Computed values

## magnesium cadmium mercury sulfide (MgCd₂HgS₄) [Pm, #6], +2.4% uniaxial strain along [001]
HSE06 results
computed band gap: 2.1 eV

## GeSiO4 [Cmmm], +1.6% biaxial strain in the (010) plane
GLLB-SC results
computed band gap: 5.1 eV

## Au2 Cd1 Ge1 Se2 Te2 [Fmm2, #42]
PBEsol results
computed band gap: 0.0 eV

## MgZnS2 [Cm]
BEEF-vdW results
computed band gap: 2.7 eV

## TiCoCuAl intermetallic [Pmm2, #25]
HSE06 results
computed band gap: 0.0 eV

## KCsO [P4/nmm]
LDA results
computed band gap: 1.6 eV

## cubic AlN [F4̄3m, #216], +1.5% uniaxial strain along [111], other dimensions held
WC results
computed band gap: 3.2 eV
experimental value: unstrained AlN (zinc blende, F-43m): band gap 5.34 eV (indirect)

## S1 Se2 Te1 Zn4 [P3m1, #156]
CAM-B3LYP results
computed band gap: 3.9 eV

## wurtzite ZnTe [P6₃mc, #186], +0.75% biaxial strain in the (10-10) plane
HSEsol results
computed band gap: 2.0 eV
experimental value: ZnTe (P63mc): band gap 2.3 eV (nanostructure, micro-photoluminescence of single nanowires at room temperature)

## francium yttrium selenide (FrYSe₂) [R3̄m, #166]
MS0 results
computed band gap: 2.4 eV

## Mg2CoPtSb2 [P-4m2]
r²SCAN-L results
computed band gap: 0.0 eV

## ordered Si₀.₅Ge₀.₅ [P6₃mc, #186], +1% biaxial strain in the (10-10) plane, other dimensions held
PBEsol results
computed band gap: 0.3 eV
experimental value: Si0.5Ge0.5 (alloy, amorphous): optical gap 1.43 eV (film, hydrogenated a-Si,Ge:H, about 50 at.% Ge, magnetron sputtered, Tauc plot)

## strontium iridium nickel phosphide (SrIrNiP₂) [I4̄m2, #119], on the lattice of CaIrNiP2
HSE06 results
computed band gap: 0.0 eV

## K1 O2 Sb1 [C2/c, #15]
TPSS results
computed band gap: 2.0 eV

## W₂CoRu₅ intermetallic [I4/mmm, #139]
HSE06 results
computed band gap: 0.0 eV

## ordered Cd₀.₂₅Zn₀.₇₅Te [P4̄m2, #115], +0.8% biaxial strain in the (001) plane
HSE06 results
computed band gap: 2.0 eV

## Ni₄Zn₃Al intermetallic [I4/mmm, #139], at 7.5 GPa
HSE03 results
computed band gap: 0.0 eV

## NiCuPb₂ intermetallic [P3̄m1, #164], on the lattice of NiCuSb2
LDA results
computed band gap: 0.0 eV

## lanthanum yttrium oxide (La₅YO₉) [P31m, #157]
PBEsol results
computed band gap: 3.8 eV

## magnesium zirconium tin oxide (Mg₄ZrSnO₈) [P2/m, #10]
r2SCAN results
computed band gap: 4.3 eV

## TiRh₂Al intermetallic [P4/mmm, #123]
PBEsol results
computed band gap: 0.0 eV

## Mg₃InSc₄Ni₂ intermetallic [Amm2, #38]
HSE12s results
computed band gap: 0.0 eV

## lanthanum copper indium oxide (LaCu₂InO₄) [P3̄m1, #164]
vdW-DF-C09 results
computed band gap: 0.2 eV

## hexagonal Ga₂S₃ [P6₁, #169], +2% biaxial strain in the (0001) plane
LDA results
computed band gap: 1.6 eV
experimental value: unstrained Ga2S3 (monoclinic, Cc): band gap 3.05 eV (single crystal, 300 K, thermoreflectance)

## WRh₃ intermetallic [I4/mmm, #139], at 5 GPa
PBEsol results
computed band gap: 0.0 eV

## Ga1 Sb1 Te1 Zn1 [R3m, #160]
HSE06 results
computed band gap: 1.2 eV

## cadmium zinc sulfide (CdZn₂S₃) [P3m1, #156], +2.4% biaxial strain in the (11-20) plane, other dimensions held
PBE0@PBE results
computed band gap: 3.1 eV

## scandium yttrium nitride (ScYN₂) [P4mm, #99]
M06-SX results
computed band gap: 1.3 eV

## HfGe2 [Cmcm], -1.5% biaxial strain in the (001) plane
PBEsol results
computed band gap: 0.0 eV
experimental value: unstrained HfGe2 (Cmcm): band gap 0 eV (a metal, no gap)

## potassium sodium copper oxide (KNa₂CuO₂) [I4/mmm, #139]
DD-r²SCANH results
computed band gap: 4.8 eV

## V₆AlSn intermetallic [Amm2, #38]
r²SCAN+rVV10 results
computed band gap: 0.0 eV

## S4 Se2 V2 Zr1 [P3̄m1, #164], -0.75% biaxial strain in the (0001) plane
rVV10+SOC results
computed band gap: 0.0 eV